compound; space group; case; theory; remark; result; experimental value
AlNbC2 (10-10) surface; R-3m; 9.0 Å thick; r²SCAN; -; "mean distance to the nearest neighbour 2.033 Å; distance between the film's outermost nuclei 7.930 Å; shortest distance between two atoms 1.923 Å"; -
Y3Mn3S8; R-3m; -; r²SCAN; not the ground state; "density of states within about 0.4 eV of the Fermi level 0.163 states/eV per atom; spin polarisation near the Fermi level 99.99 %; largest spin moment on one atom 4.317 μB"; -
delafossite ScAgO2 (11-20) surface; R-3m; 4.8 Å thick; PBEsol; -; surface energy 1.18 J/m2; -
LaY3Te4; Cmmm; neutral missing Te atom (next to 1 La and 5 Y), relative to the pure elements, supercell of 48 atoms; r2SCAN+rVV10; -; defect formation energy 3.68 eV; -
AuTlBr4; C2/m; two-dimensional structure, 3 layers thick; r²SCAN; -; electron affinity 5.92 eV; -
chromium thiochloride (CrSCl); Pmmn; two-dimensional structure, 2 layers thick; HLE17; -; largest spin moment on one atom 3.317 μB; -
Sc2SnN (11-20) surface; R-3m; 4.9 Å thick; r²SCAN; -; theoretical band gap 0.00 eV; -
LaYCo2; Amm2; (010) surface, 4.0 Å film; WC; doubtful: it includes the strain energy of another functional's geometry; surface energy 1.45 J/m2; -
AgZnInSe3; Cm; (010) surface, 6.2 Å film; r²SCAN; -; electron affinity 4.19 eV; -
Ag2CuAsO4; P1; -; PBEsol; -; energy of formation -0.64 eV/atom; -
Sc4RuIr3; I4/mmm; neutral Ru-on-Ir antisite (site 2 of 2), 32-atom cell, from the pure elements; PBEsol; -; defect formation energy 0.92 eV; -
ScHfIrCu; F-43m; -; HSE06; -; "density of states within about 0.2 eV of the Fermi level 0.548 states/eV per atom; mean Fermi velocity 4.602 10⁵ m/s"; -
KAs4O6Br; P6/mmm; neutral Cu interstitial, 36-atom cell, from the pure elements; HSE06; doubtful: it includes the strain energy of another functional's geometry; defect formation energy 2.67 eV; -
VWTaC3; P3m1; Sn at the vanadium position, 1 out of 4; PET-OMat-S (machine-learned potential); -; substitution energy 5.45 eV; -
Ag5SF4 (100) surface; I4/m; 7.8 Å thick; HSE06; -; density of states within about 0.2 eV of the Fermi level 0.236 states/eV per atom; -
SrTcO3; C2/m; -; HISS; -; theoretical smallest direct gap 2.189 eV; -
Y5Ir2; P-1; Pd substituting for Ir, 1 in 8; HSE12; -; density of states within about 0.4 eV of the Fermi level 0.732 states/eV per atom; -
Pt8CuAg; P4/m; -; optB86b-vdW; -; energy of formation -0.02 eV/atom; -
Nb6Ni7; R-3m; (10-11) surface, 4.1 Å film; HSE06; -; density of states within about 0.2 eV of the Fermi level 0.796 states/eV per atom; -
iron hemiboride (Fe2B); I4/mcm; -; SevenNet-0 (machine-learned potential); -; volume 9.0 Å³/atom; volume = 9.24 Å³/atom (diffraction)
YPdBi2 (100) surface; P4/nmm; 9.2 Å thick; r²SCAN; doubtful; density of states within about 0.2 eV of the Fermi level 0.481 states/eV per atom; -
Nb3Ru (010) surface; Cmcm; 9.0 Å thick; PBEsol; -; surface energy 2.66 J/m2; -
Mg9In2Sn; P4/mmm; neutral missing In atom, calculated in a cell of 24 atoms; PBEsol; -; density of states within about 0.4 eV of the Fermi level 0.399 states/eV per atom; -
half-Heusler YbPtSb; -; -; OFR2; -; density of states within about 0.4 eV of the Fermi level 0.658 states/eV per atom; -